First-principles data

| Crystal | Symmetry | Method | Result | lab value |
|---|---|---|---|---|
| Al2S3 | Imm2 | DFT (r2SCAN) | decomposition energy (negative if stable) 6 meV per atom | - |
| Cs3KO4Sn | P-1 | DFT (r2SCAN) | net magnetization 0.00 μB per atom | - |
| AlGa3O6 | R-3 | hybrid DFT (HSE06) | calculated direct gap E_g^dir 5.45 eV; calculated E_g^SOC 5.31 eV; ρ_calc 5.91 g/cm3; decomposition energy (negative if stable) 29 meV per atom | Al0.5Ga1.5O3 (alloy, monoclinic beta, C2/m): band gap = 5.15 eV (film, XPS energy loss onset) |
| Cs2AlTi2BO8 | I-42d | G₀W₀@r2SCAN (with r2SCAN's spin-orbit coupling added) | calculated spin-orbit-corrected G0W0 minimum direct gap 6.93 eV; calculated ΔE_g (direct minus fundamental, SOC-corrected G0W0) 0.00 eV | - |